Compound & Space group & System & Method & Remark & Result & experiment \\
\hline
Ba$_{2}$Cu$_{2}$Cd$_{2}$S$_{5}$ & C2/m & - & r²SCAN & - & volume per atom 23 A^3/atom & - \\
rhombohedral Ni$_{3}$S$_{2}$ & - & - & PBEsol & - & volume per atom 13 A^3/atom & volume = 13.60 Å³/atom (diffraction) \\
Sr$_{2}$N$_{2}$Cl & C2/c & -1% biaxial strain parallel to (001) & r²SCAN+rVV10 & - & volume per atom 19 A^3/atom & - \\
AlB2-type TaB2 & P6/mmm & -1% uniaxial strain along [11-20] & PBEsol & - & volume per atom 9 A^3/atom & unstrained TaB2 (P6/mmm): volume = 8.93 Å³/atom (diffraction) \\
ZnLi3 & Pm-3m & on the lattice of ZnAg3 & r²SCAN & - & near-Fermi-level density of states (DOS, window half-width ≈ 0.2 eV) 0.378 states/eV per atom; mean carrier speed at the Fermi energy 8.334 10⁵ m/s & - \\
Cs$_{2}$ThPbSeS$_{3}$ & Pm & - & r²SCAN & - & lowest Γ-point phonon frequency excluding acoustic modes (imaginary reported as negative) 33.94 cm-1; average high-frequency dielectric constant 5.189; isotropically averaged refractive index n(λ → ∞) 2.278 & - \\
CO$_{2}$ & Cc & - & HSE06 & - & calculated energy band gap 9.4 eV & - \\
AgGa$_{3}$As$_{2}$Te$_{2}$ & P$\bar{4}$m2 & - & HSE06 & - & calculated direct band gap 0.725 eV & - \\
Ga$_{4}$Al$_{2}$BAs$_{7}$ & R3m & - & MS-B86bl & doubtful: it includes the strain energy of another functional's geometry & formation enthalpy -0.3 eV/atom & - \\
Sr2OBr2 & Ibam & - & PBEsol & - & volume per atom 27 A^3/atom & - \\
wulfenite (PbMoO$_{4}$) & - & - & r²SCAN & - & volume per atom 15 A^3/atom & volume = 14.90 Å³/atom (diffraction) \\
MgTlInZnF$_{6}$ & F$\bar{4}$3m & - & PBEsol & - & formation enthalpy -2.4 eV/atom & - \\
CaTlAlS4 & Cmcm & - & B3LYP & - & calculated direct band gap 2.041 eV & - \\
ordered In$_{0.5}$Al$_{0.5}$Te & I4/mcm & - & PBEsol & without LO-TO splitting & highest-frequency Γ mode without LO–TO splitting 330 cm-1 & - \\
TaGe & P-6m2 & - & LDA & - & volume per atom 16 A^3/atom & - \\
SrMgIn$_{2}$Al & I$\bar{4}$m2 & - & HSE12 & - & calculated energy band gap 0.0 eV & - \\
Mg$_{3}$GeSe$_{4}$ & I$\bar{4}$2m & - & r²SCAN & - & formation enthalpy -1.0 eV/atom & - \\
Zr$_{2}$SnN & P6$_{3}$/mmc & - & MACE-MPA-0 (machine-learned potential) & - & formation enthalpy -1.1 eV/atom & - \\
BeCdZn$_{2}$S$_{4}$ & I$\bar{4}$2m & - & B3LYP+SOC & - & volume per atom 20 A^3/atom & - \\
Cs2RbMg3H9 & R-3m & - & MACE-MPA-0 (machine-learned potential) & - & lowest Γ-point phonon frequency excluding acoustic modes (imaginary reported as negative) 59.37 cm-1 & - \\
C11b FeAl$_{2}$ & - & - & r²SCAN & - & volume per atom 12 A^3/atom & - \\
Ti$_{4}$NiPd & Cmmm & - & EAM (force field) & - & lowest Γ-point phonon frequency excluding acoustic modes (imaginary reported as negative) 43.90 cm-1 & - \\
Nb$_{2}$Al & I4/mmm & using the Nb$_{2}$In cell parameters & SevenNet-0 (machine-learned potential) & without LO-TO splitting & highest-frequency Γ mode without LO–TO splitting 241 cm-1 & - \\
MgZn3O4 & I-42m & -0.5% uniaxial strain along [100] & PBEsol & - & calculated energy band gap 1.3 eV & Mg0.25Zn0.75O (alloy, wurtzite, P63mc): band gap = 3.8 eV (film, 300 K, optical absorption) \\
Cu$_{2}$HgTiS$_{4}$ & I$\bar{4}$2m & - & PET-OMAD-S (machine-learned potential) & - & lowest Γ-point phonon frequency excluding acoustic modes (imaginary reported as negative) 48.81 cm-1 & - \\
Mo$_{4}$C$_{3}$Si & Pmm2 & - & PBEsol & - & near-Fermi-level density of states (DOS, window half-width ≈ 0.2 eV) 0.344 states/eV per atom & - \\
NbMoNi4Si6 & Pm & - & LDA & - & calculated energy band gap 0.0 eV & - \\
PdTl$_{2}$Cl$_{6}$ & Fm$\bar{3}$m & - & r²SCAN+SOC & - & formation enthalpy -0.9 eV/atom & - \\
VGeO4 & I-4 & - & r²SCAN & without LO-TO splitting & highest-frequency Γ mode without LO–TO splitting 908 cm-1 & - \\
MgSe & F$\bar{4}$3m & using the MgPo cell parameters & HSE06 & - & calculated direct band gap 2.225 eV & unstrained MgSe (zinc blende, F-43m): band gap = 4.05 eV (300 K) \\
V2PdAuS4 & P-3m1 & - & r²SCAN & - & lattice parameter a 3.174 angstrom; c-axis length 15.02 angstrom; density 6.762 g/cc; mean NN distance 2.314 angstrom & - \\
Sc$_{6}$Pd$_{4}$AlIn & I4/mmm & - & PBEsol & - & volume per atom 18 A^3/atom & - \\